At the GGA-PBEsol level, RbIBr in Cm (on the lattice of CsIBr) shows a calculated direct band gap of 1.564 eV.
According to GGA-PBEsol, fct PtCo (biaxial ε∥ = +1.5%, (001) plane) has a D(E) averaged from about 0.2 eV below to about 0.2 eV above EF of 1.189 states/eV per atom, a Fermi-surface average of vF of 3.717 10⁵ m/s, a spin polarization ratio near the Fermi energy of -63.85 %, a maximum local spin moment of 1.856 μ_B, a M_orb for the most magnetic atomic species of 0.090 μ_B and a strain energy of 6.939 meV atom⁻¹. As measured, PtCo (P4/mmm) has an ordered moment of 1.7 μB (for Co, on a powder).